DFT results

## Y3TaO7 [Cmcm], -3% biaxial strain in the (010) plane
PET-OMat-S (machine-learned potential) results
volume: 12.9 Å³ per atom
expt.: unstrained Y3TaO7 (C2221): volume = 13.17 Å³/atom (diffraction)

## hexagonal Al3 Cu1 Ni1 Pt1 Zr3 [No. 174]
DFT-PBEsol results
volume: 16.4 Å³ per atom

## trigonal Co10 Mo1 Nb1 [No. 149], external pressure of 1.5 GPa
DFT-PBEsol results
volume: 11.0 Å³ per atom

## rhombohedral B2 Ga5 P4 Sb3 [No. 160]
DFT-r2SCAN results
volume: 20.8 Å³ per atom

## trigonal N2 Sn2 Ti1 Y3 [No. 156]
DFT-PBEsol results
volume: 18.5 Å³ per atom

## tetragonal Al9 Ni1 Ru2 Ta4 [No. 99], biaxially strained by -3% in the (001) plane
DFT-PBEsol results
volume: 14.7 Å³ per atom

## SrMoS3 [Pm-3m]
DFT-r2SCAN results
volume: 21.5 Å³ per atom

## cubic F2 Zn1 [No. 225]
CHGNet 0.3.0 (machine-learned potential) results
volume: 11.1 Å³ per atom
expt.: F2 Zn1 (P42/mnm): volume = 11.56 Å³/atom (diffraction)

## trigonal ordered ZrS₀.₂Se₁.₈ [No. 156], external pressure of 4.5 GPa
HSE06+D3 results
volume: 22.7 Å³ per atom

## rhombohedral Hf5 S3 Zr1 [No. 146]
MS-B86bl results
volume: 19.3 Å³ per atom

## orthorhombic Co2 Ir1 Ni3 Rh2 [No. 69]
MACE-MPA-0 (machine-learned potential) results
volume: 12.5 Å³ per atom

## monoclinic Se4 Ti3 [No. 12], -0.75% axial strain in the [001] direction
DFT-PBEsol results
volume: 18.7 Å³ per atom